Calculations on Ti3Fe2Ga in #123 with LDA yield a N(E) within ~0.2 eV of EF of 0.660 states/eV per atom.
Calculations on Au2CuAl in #123 with PBEsol yield a θD^el of 203.0 K.
With PET-MAD-S 1.6 (machine-learned potential), we obtain for SrCaPtCu in F-43m a compression modulus of 48 GPa.
Calculations on BaSnS3 in #12 with PBEsol yield a Voigt–Reuss–Hill shear modulus of 17.87 GPa, a VRH-averaged elastic modulus E of 46.88 GPa, a Poisson's ratio (Hill) of 0.312, a polycrystalline longitudinal sound velocity of 3.745 km/s and a transverse acoustic velocity vT in polycrystalline form of 1.958 km/s.
With MACE-MPA-0 (machine-learned potential), we obtain for Mg3Cd3Se2Te4 in #156 (remark: without LO-TO splitting) a highest phonon wavenumber at q = 0 (without LO–TO splitting) of 280 cm^-1.
Calculations on HgSnBiAs in #24 with TASK yield a N(E) within ~0.4 eV of EF of 0.123 states/eV per atom.
Calculations on GaAl4As2Bi3 in I-4m2 with r2SCAN yield a single-crystal elastic constant C13 of 39.50 GPa, a single-crystal elastic constant C33 of 83.04 GPa, a single-crystal elastic constant C44 of 38.87 GPa, a Poisson's ratio (Hill) of 0.255, a polycrystalline longitudinal sound velocity of 4.141 km/s and a transverse acoustic velocity vT in polycrystalline form of 2.375 km/s.
With MGGAC, we obtain for NaAuS2 in #47 an effective mass of electrons of 0.33 m₀.
With LDA, we obtain for CdGa2PbAs4 in #121 a compression modulus of 63 GPa.
Calculations on Mg6In2N in Fm-3m with PET-OMAD-S (machine-learned potential) yield a lowest q = 0 optical phonon frequency ν_opt (minus sign if imaginary) of 85.61 cm^-1.
As measured, unstrained Si (Ia-3) has a volume of 18.26 Å³/atom (diffraction). Calculations on Si in #206 (-0.8% biaxial strain in the (001) plane) with HSE06 yield an average volume per atom of 17.9 Å³/atom.
When ZrRu (Pm-3m) is measured, the volume is 17.21 Å³/atom (diffraction). With HSE06, we obtain for CsCl-type ZrRu an average volume per atom of 17.1 Å³/atom.
Measurements on Hf2InC (211 MAX phase, P63/mmc) at ambient pressure find a band gap of 0 eV (a metal, no gap). With PBEsol, we obtain for Hf2InC MAX phase in P63/mmc (at 12 GPa) a calculated Eg of 0.00 eV.
Calculations on Cs3RbTe2 in P-4m2 with WC yield a calculated Eg of 1.75 eV.
Calculations on Hg3Cd5S5Se3 in #156 (on the lattice of Hg3Zn5S5Se3) with HSE06 yield a calculated lowest direct bandgap of 1.023 eV.
Calculations on ZrMo2O8 in C2/c (-2.25% uniaxial strain along [001], other dimensions held) with LDA yield a calculated lowest direct bandgap of 2.988 eV.